Simulation summary

| formula | symmetry | system | expt. | theory | remark | result |
|---|---|---|---|---|---|---|
| Ag | Fm-3m | Au substituting for Ag, 1 in 27 | - | DFT (PBEsol) | doubtful: the cell may not be fully relaxed | lattice constant a 4.054 Å; mean distance from the doped site to its 12 nearest neighbours 2.870 Å; change in volume per atom 0.129 % |
| rutile-type iridium oxide | - | Ir-site Fe (Fe$_{Ir}$), 1-in-8 replacement | - | r2SCAN meta-GGA | - | lattice constant a 4.493 Å; lattice constant c 3.145 Å; mean distance from the doped site to its 6 nearest neighbours 1.988 Å; change in volume per atom -0.270 % |
| trigonal In$_{2}$GaP$_{3}$ | P3m1, #156 | - | - | DFT (PBEsol) | - | lattice constant a 4.049 Å; lattice constant c 19.89 Å |
| SrGa2As2 | P2/m | Zn substituting for Ga (site 3 of 4), 12.5% Zn | - | DFT (PBEsol) | - | lattice constant a 9.464 Å; lattice constant b 4.076 Å; lattice constant c 12.51 Å; mean distance from the doped site to its 4 nearest neighbours 2.469 Å; change in volume per atom -0.438 % |
| trigonal Hf$_{2}$Zr$_{3}$NbN$_{6}$ | P3m1, #156 | Nb-site Ta (Ta$_{Nb}$), 1-in-4 replacement | - | DFT (PBEsol) | - | lattice constant a 3.113 Å; lattice constant c 16.32 Å; mean distance from the doped site to its 6 nearest neighbours 2.203 Å; change in volume per atom -0.024 % |
| trigonal SiC (silicon carbide) | P3m1, #156 | Si-site P (P$_{Si}$) (site 4 of 5), x_P = 5% | - | DFT (PBE) | - | lattice constant a 3.092 Å; lattice constant c 12.61 Å; mean distance from the doped site to its 4 nearest neighbours 1.841 Å; change in volume per atom -0.566 % |
| PbSn$_{3}$O$_{4}$ | - | Pb-site Cu (Cu$_{Pb}$) in a sheet, 1-in-4 replacement | - | DFT (PBEsol) | - | lattice constant a 5.378 Å; height between the outermost atoms 2.822 Å; mean distance from the doped site to its 4 nearest neighbours 1.925 Å; change in area per atom -0.936 % |
| L11 silver antimony telluride | - | - | a = 4.295, c = 21.073 Å (neutron powder diffraction) | r2SCAN meta-GGA | - | lattice constant a 4.335 Å; lattice constant c 20.88 Å |
| monoclinic indium germanate | - | Ge-site Ga (Ga$_{Ge}$), 1-in-6 replacement | - | DFT (PBEsol) | - | lattice constant a 6.558 Å; lattice constant b 8.955 Å; lattice constant c 4.993 Å; mean distance from the doped site to its 4 nearest neighbours 1.835 Å; change in volume per atom 0.565 % |
| tetragonal Mo$_{6}$IrCu | P4/mmm, #123 | - | - | DFT (PBE) | - | lattice constant a 3.933 Å; lattice constant c 7.795 Å |
| hexagonal ordered GaSe$_{0.5}$S$_{0.5}$ | P6$_{3}$mc, #186 | - | - | r²SCAN+D3(BJ) | - | lattice constant a 3.665 Å; lattice constant c 15.80 Å; density 4.526 g/cm³; mean distance to the nearest neighbour 2.392 Å; mean spacing of the layers 7.898 Å |
| monoclinic ordered Ga$_{0.6}$Al$_{0.4}$As | Cm, #8 | Ga-site Zn (Zn$_{Ga}$) (site 2 of 2), 1-in-9 replacement | - | DFT (PBE) | - | lattice constant a 7.019 Å; lattice constant b 20.36 Å; lattice constant c 4.058 Å; mean distance from the doped site to its 4 nearest neighbours 2.473 Å; change in volume per atom -0.292 % |